DFT results

| Crystal | Space group | System | measured | Method | Result |
|---|---|---|---|---|---|
| Al8Ti | I4/mmm, No. 139 | - | - | PBE | formation energy -0.09 eV/atom |
| MoAlFeO4 | Imma, No. 74 | - | - | r2SCAN+U | largest atomic moment 3.36 μB; magnetisation 0.00 T; lead of parallel spins over the best other order -112 meV per magnetic atom |
| K2CaZrSe4 | C2/m | gap: HSE06 | - | the Bethe-Salpeter equation (on r2SCAN's bands) | binding energy of the lowest singlet exciton by the Bethe-Salpeter equation 0.381 eV; height of the first bright exciton above the lowest singlet 0.000 meV |
| CsCaCl3 | I4/mcm | - | - | a fit to the RPA's screening (on r2SCAN's bands) | inverse range of the screening 1.26 Å⁻¹ |
| Cu4TiSe4 | P-42m | - | - | PBE | volume 21.1 Å³/atom |
| LuCl3 | C2/m, No. 12 | - | - | DD-r2SCANH with spin-orbit coupling | calculated band gap 8.41 eV |
| Al8NiFe4 | I-42m, No. 121 | - | - | r2SCAN | density 4.87 g/cm³; energy above competing phases 79 meV/atom; cohesive energy 4.25 eV/atom; states at Fermi level 0.34 per eV per atom |
| Ba3Ni2FeO8 | P21/m | - | - | r2SCAN+U | volume 13.8 Å³/atom |
| AlLiGe | F-43m, No. 216 | - | - | r2SCAN | net magnetic moment 0.00 μB/atom |
| AuAgCs2S2 | C2/m, No. 12 | - | - | r2SCAN+rVV10 | volume 32.0 Å³/atom |
| AlNaS2 | I4/mcm, No. 140 | - | - | r2SCAN+rVV10 | net magnetic moment 0.00 μB/atom |
| HfMnNi2 | Fm-3m | - | - | r2SCAN | bulk modulus 157 GPa |
| CrTiGe | P-62m, No. 189 | - | - | PBE | volume 14.6 Å³/atom |
| Re2V2Sr3O12 | P4/mmm, No. 123 | - | - | r2SCAN+U | formation energy -2.61 eV/atom |
| TiF3 | C2/c, No. 15 | - | - | r2SCAN+U | calculated least direct gap 1.49 eV |
| NbRhSi | Pnma | - | volume = 14.48 Å³/atom (diffraction) | PBEsol | volume 14.4 Å³/atom |
| Ru2NdB2 | Fddd, No. 70 | - | - | PBE | bulk modulus 175 GPa |
| CdZr8Sc | P21/m, No. 11 | - | - | r2SCAN | formation energy -0.02 eV/atom |
| OsBe | Pm-3m | - | - | PBE | net magnetic moment 0.00 μB/atom |
| TiLi4O4 | P-43m, No. 215 | - | - | HSE06 | calculated least direct gap 6.48 eV; density 2.74 g/cm³; energy above competing phases 90 meV/atom |
| Cu2CeRbF8 | I422, No. 97 | - | - | r2SCAN+U | volume 15.2 Å³/atom |
| Na2B3F11 | C2, No. 5 | - | - | PBE | formation energy -2.90 eV/atom |
| Al4NiSc3Si | P-6, No. 174 | - | - | r2SCAN | volume 17.0 Å³/atom |
| Ra2IBr3 | Pmn21, No. 31 | - | - | a fit to the RPA's screening (on r2SCAN's bands) | inverse range of the screening 1.22 Å⁻¹ |